Calculated properties

Q: What does DFT (PBEsol) give for δ-dinickel silicide (uniaxial strain ∥ [010]: -1%)?
A: The calculated E_gap is 0.00 eV.
Experiment gives unstrained Ni2Si (Pnma) a band gap of 0 eV (metallic, no gap).

Task: estimate the DFT (r2SCAN) result for monoclinic La2P2SSc4 (Cm).
Answer: average of the 8 shortest interatomic distances from the P site 2.868 angstrom

Task: estimate the DD-RSH-CAM result for tetragonal Al3As2CuS2 (P-4m2).
Answer: calculated minimum direct band gap 2.570 eV

Task: estimate the PET-OMat-S (machine-learned potential) result for Hf2MnAu9 (P4/mmm) (on the lattice of Nb2MnAu9).
Answer: compression modulus 143 GPa

Q: What does DFT (PBEsol) give for cubic As3PY4 (Pm-3m)?
A: The G_Hill is 56.88 GPa, the Young's modulus E in the Hill approximation is 139.5 GPa, the elastic constant C11 is 204.9 GPa, the elastic constant C12 is 24.75 GPa, the elastic constant C44 is 41.45 GPa and the Voigt-Reuss-Hill Poisson ratio ν_VRH is 0.226.

Task: estimate the rev-vdW-DF2 result for Hf2SnSe6 (C2/m) (+3.6% shear strain between [010] and [100]).
Answer: strain energy 2.066 meV/atom and tangential stress 0.700 GPa

Task: estimate the SevenNet-l3i5 (machine-learned potential) result for orthorhombic CdPt5 (Cmmm).
Answer: G_Hill 50.15 GPa, Young's modulus E in the Hill approximation 139.5 GPa, Voigt-Reuss-Hill Poisson ratio ν_VRH 0.391, polycrystalline longitudinal sound velocity 3.886 km/s, transverse wave speed c_T in a polycrystalline solid 1.645 km/s and Debye temperature Θ_D from the average sound velocity 218.7 K

Q: What does DFT (r2SCAN) give for Hg8S3Se4Te (P4/mmm)?
A: The atomic volume is 23.6 Å³ per atom.

Task: estimate the DFT (PBEsol) result for orthorhombic Ge2HfRu4Si2Zr2 (Immm).
Answer: near-Fermi-level density of states (DOS, window half-width ≈ 0.4 eV) 0.624 states/eV per atom

Q: What does rVV10 give for C9H4ClN3S2 (P21/c)?
A: The formation energy is 0.03 eV per atom.

Q: What does rVV10 give for cubic monosilane (I-43m) (biaxial ε_∥ = -0.8%, (111) plane) (remark: doubtful: two programs disagree under rVV10)?
A: The atomic volume is 12.5 Å³ per atom.

Q: What does DFT (PBEsol) give for monoclinic AlNO8SiY4 (P2_1/c)?
A: The G_Hill is 66.58 GPa, the Young's modulus E in the Hill approximation is 172.8 GPa, the Voigt-Reuss-Hill Poisson ratio ν_VRH is 0.297, the polycrystalline longitudinal sound velocity is 7.091 km/s and the transverse wave speed c_T in a polycrystalline solid is 3.807 km/s.

Q: What does TASK give for triclinic C6H14F2N2O10Sn2 (P-1) (at 1 GPa) (remark: doubtful)?
A: The hole effective mass (harmonic mean over directions) is 2.557 m_e.

Task: estimate the rev-vdW-DF2 result for Pb2CdBr6 (P-31m).
Answer: hole effective mass (harmonic mean over directions) 0.785 m_e

Task: estimate the DFT (r2SCAN) result for rhombohedral bismuth (R-3m) (biaxial ε_∥ = +2%, (10-10) plane).
Answer: near-Fermi-level density of states (DOS, window half-width ≈ 0.2 eV) 0.087 states/eV per atom, strain energy 3.779 meV/atom and half-trace of the in-plane stress tensor (compression negative) 0.828 GPa

Task: estimate the DFT-LDA result for trigonal BiCu2LaO4 (P-3m1).
Answer: formation energy -1.74 eV per atom

Q: What does hybrid DFT (HSE06) give for tetragonal Pd3Sc4Zn (P4/mmm) (remark: doubtful: it includes the strain energy of another functional's geometry)?
A: The formation energy is -0.89 eV per atom.

Task: estimate the vdW-DF-C09 result for Sn4H6Cl10Ge4 (P-1) (remark: doubtful: it includes the strain energy of another functional's geometry).
Answer: formation energy -0.50 eV per atom

Q: What does SevenNet-l3i5 (machine-learned potential) give for tetragonal ClLaO4Sb2 (P4/mmm)?
A: The formation energy is -1.98 eV per atom.

Task: estimate the DFT (PBEsol) result for rhombohedral magnesium aluminum oxide (R3m) (uniaxial strain ∥ [11-20]: -1.2%).
Answer: atomic volume 9.4 Å³ per atom
In experiments on unstrained MgAl2O4 (Fd-3m), the volume is 9.87 Å³/atom (diffraction).

Task: estimate the DFT (PBEsol) result for Mg3Pb3Cu4In4 (C2/m) (C2/m order with 75% unlike pairs).
Answer: volumetric mass density 8.090 g/cc, mean distance to the closest neighbouring atom 2.864 angstrom, lattice parameter a 6.304 angstrom, lattice constant b 6.072 angstrom, unit cell dimension c 15.19 angstrom and β angle of the conventional unit cell 96.06 degrees

Q: What does DFT (r2SCAN) give for tetragonal Ag6O8SSn (I4_1/amd) (biaxial ε_∥ = +1%, (110) plane)?
A: The perpendicular strain ε_⊥ along the (110) normal is -1.185 %.

Task: estimate the DFT-LDA result for tetragonal AsBa3Br2Cl (P4/mmm).
Answer: G_Hill 17.29 GPa, Young's modulus E in the Hill approximation 44.49 GPa, elastic constant C11 88.60 GPa, elastic constant C12 8.84 GPa and elastic constant C13 7.84 GPa

Q: What does MACE-MPA-0 (machine-learned potential) give for rhombohedral MgMn2O6Si (R3) (remark: not the ground state)?
A: The lowest zone-centre optic mode frequency (negative when imaginary) is 170.4 1/cm.

Task: estimate the PET-MAD-S 1.6 (machine-learned potential) result for triclinic AlGaMgSSe2Te (P1) (P1 ordered phase, 67% dissimilar pairs).
Answer: atomic volume 26.4 Å³ per atom

Task: estimate the PBEsol+DMFT result for orthorhombic Ge6NbV2 (C222).
Answer: maximum PM-phase persistent d-shell moment 0.322 Bohr magnetons, maximum instantaneous local moment of a d shell 1.919 Bohr magnetons and quasi-particle mass in units of the bare band mass 1.256

Q: What does DFT-LDA give for cubic Ir4N (Pm-3m)?
A: The atomic volume is 12.8 Å³ per atom.

Q: What does hybrid DFT (HSE06) give for trigonal Cr2InO8Sc (P-3m1) (remark: doubtful: it includes the strain energy of another functional's geometry)?
A: The formation energy is -1.86 eV per atom.

Q: What does DFT-LDA give for cubic In4Ir (Im-3m)?
A: The atomic volume is 23.3 Å³ per atom.

Task: estimate the PBEsol+D3 result for monoclinic C3H6NSb (C2/c).
Answer: calculated E_gap 3.48 eV

Q: What does hybrid DFT (HSE06) give for monoclinic SSeSn3Te (C2)?
A: The calculated E_gap is 0.00 eV.

Task: estimate the TM result for cubic PdPt7 (Fm-3m).
Answer: near-Fermi-level density of states (DOS, window half-width ≈ 0.2 eV) 1.834 states/eV per atom